Q: What does PBEsol+DMFT give for Zr2Ti2PbSn (I4mm, No. 107)?
A: The largest lasting moment of a d shell in the paramagnet is 0.481 μB, the largest instantaneous moment of a d shell is 1.711 μB and the mass enhancement of the quasiparticles is 1.391.

Task: estimate the LDA result for BaPt2As (I-42d) (at 1 GPa) (remark: doubtful).
Answer: density of states within about 0.2 eV of the Fermi level 0.318 states/eV per atom

Task: estimate the PET-OMAD-S (machine-learned potential) result for RbBiSTe (R3m).
Answer: lowest optical phonon at the zone centre (negative if imaginary) 54.32 cm⁻¹

Task: estimate the LDA result for GaAl4N2As3 (R3m) (+0.75% biaxial strain in the (0001) plane).
Answer: calculated band gap 0.00 eV

Q: What does vdW-DF2 give for HgZn3STe3 (Amm2)?
A: The volume is 31.5 Å³ per atom.

Task: estimate the PBEsol result for MgSbS (Pmn21).
Answer: calculated band gap 0.00 eV

Task: estimate the PET-MAD-S 1.6 (machine-learned potential) result for HfMoGa (Imma, No. 74).
Answer: shear modulus (Hill average) 82.49 GPa, Young's modulus (Hill average) 207.9 GPa, Poisson's ratio (Hill average) 0.260, longitudinal speed of sound in a polycrystal 4.812 km/s, transverse speed of sound in a polycrystal 2.741 km/s and elastic Debye temperature 350.4 K

Task: estimate the PBEsol result for In4PSb3 (R3m).
Answer: density of states within about 0.2 eV of the Fermi level 0.051 states/eV per atom, shear modulus (Hill average) 21.58 GPa, Young's modulus (Hill average) 56.10 GPa, elastic constant C11 78.42 GPa, elastic constant C12 32.41 GPa and elastic constant C13 27.73 GPa

Q: What does MACE-MPA-0 (machine-learned potential) give for AgTlSe2 (R-3m, No. 166)?
A: The formation energy is -0.16 eV per atom.

Task: estimate the PBEsol result for Mg3CdO4 (Cmmm, No. 65).
Answer: formation energy -2.28 eV per atom

Q: What does M08-HX give for Cd5S2Se3 (R3m, No. 160)?
A: The calculated smallest direct gap is 3.798 eV.

Q: What does MACE-MPA-0 (machine-learned potential) give for BaIrNiCu (R3m, No. 160)?
A: The lowest optical phonon at the zone centre (negative if imaginary) is 43.61 cm⁻¹.

Q: What does PBEsol give for Hg2Zn4Se3Te3 (P3m1, No. 156)?
A: The elastic constant C44 is 17.95 GPa, the Poisson's ratio (Hill average) is 0.329, the longitudinal speed of sound in a polycrystal is 3.459 km/s, the transverse speed of sound in a polycrystal is 1.747 km/s and the elastic Debye temperature is 193.9 K.

Task: estimate the MGGAC result for Li3GaP2O8 (C2/m, No. 12).
Answer: electron effective mass 0.61 electron masses

Task: estimate the r2SCAN result for WTa3C4 (Amm2, No. 38) (remark: without LO-TO splitting).
Answer: highest zone-center phonon 732 cm⁻¹

In experiments on KInS2 (C2/c), the volume is 27.91 Å³/atom (diffraction).
Task: estimate the SCAN result for KInS2 (R3m, No. 160).
Answer: volume 23.9 Å³ per atom

Task: estimate the PBEsol result for SnGe (P3m1, No. 156) (1.5 GPa).
Answer: density of states within about 0.2 eV of the Fermi level 0.150 states/eV per atom

Task: estimate the MS2 result for ZrAuAl (F-43m, No. 216).
Answer: formation energy -0.62 eV per atom

Task: estimate the TM result for TiAuIn (P63/mmc, No. 194).
Answer: calculated band gap 0.00 eV

Task: estimate the TPSS result for MgCd2ZnS4 (Pm, No. 6) (remark: doubtful: it includes the strain energy of another functional's geometry).
Answer: formation energy -0.87 eV per atom

Q: What does r2SCAN+SOC give for Ca2Ag3Au3Ga4 (Imm2, No. 44)?
A: The volume is 19.4 Å³ per atom.

Q: What does HSE06 give for Y2SiMoO8 (I-4, No. 82) (lattice fixed to that of Y2GeMoO8) (remark: without LO-TO splitting)?
A: The highest zone-center phonon is 918 cm⁻¹.

Q: What does optB88-vdW give for Al5P2As2Bi (R3m, No. 160)?
A: The shear modulus (Hill average) is 36.77 GPa, the Young's modulus (Hill average) is 92.48 GPa, the elastic constant C11 is 117.8 GPa, the elastic constant C12 is 39.30 GPa, the elastic constant C13 is 31.36 GPa and the elastic constant C33 is 132.7 GPa.

Q: What does r2SCAN give for ScZn2In (P4/mmm, No. 123)?
A: The density of states within about 0.2 eV of the Fermi level is 0.566 states/eV per atom, the mean Fermi velocity is 6.195 10⁵ m/s, the Drude plasma energy (mean over directions) is 6.183 eV, the Drude plasma energy (in the basal plane) is 5.905 eV, the Drude plasma energy (along c) is 6.704 eV and the resistivity times mean free path, ρλ (mean over directions) is 9.345 10⁻¹⁶ Ω m².

Task: estimate the r2SCAN result for TiAlGe (P-62m).
Answer: formation energy -0.35 eV per atom

Q: What does r2SCAN give for ZnPt2In (Pmm2, No. 25) (lattice fixed to that of MgPt2In)?
A: The density of states within about 0.2 eV of the Fermi level is 0.272 states/eV per atom and the mean Fermi velocity is 10.89 10⁵ m/s.

Task: estimate the HSE06 result for Nb3N2 (R-3c, No. 167).
Answer: density of states within about 0.2 eV of the Fermi level 0.391 states/eV per atom

Experiment gives MnCu4In (P63mc) an ordered moment of 4.5 μB (for Mn, at 22 K, by neutron diffraction).
Q: What does r2SCAN give for MnCu4In (F-43m)?
A: The density of states within about 0.2 eV of the Fermi level is 0.322 states/eV per atom, the spin polarisation near the Fermi level is 25.94 % and the largest spin moment on one atom is 4.303 μB.

Task: estimate the r2SCAN result for SrYRu2Si2 (P4mm).
Answer: volume 21.5 Å³ per atom

Task: estimate the BEEF-vdW result for BaCuSn3 (I4mm, No. 107) (-0.5% equibiaxial strain in (100)).
Answer: density of states within about 0.2 eV of the Fermi level 0.307 states/eV per atom, energy relative to the unstrained cell 0.290 meV/atom and mean in-plane stress, positive in tension -0.242 GPa

Q: What does PBEsol give for Ta2O5 (Pmmn, No. 59) (10 GPa)?
A: The lowest optical phonon at the zone centre (negative if imaginary) is -74.89 cm⁻¹.

Q: What does PET-OMAD-S (machine-learned potential) give for Zr2VB4 (Immm, No. 71) (+2.4% equibiaxial strain in (001)) (remark: without LO-TO splitting)?
A: The highest zone-center phonon is 898 cm⁻¹.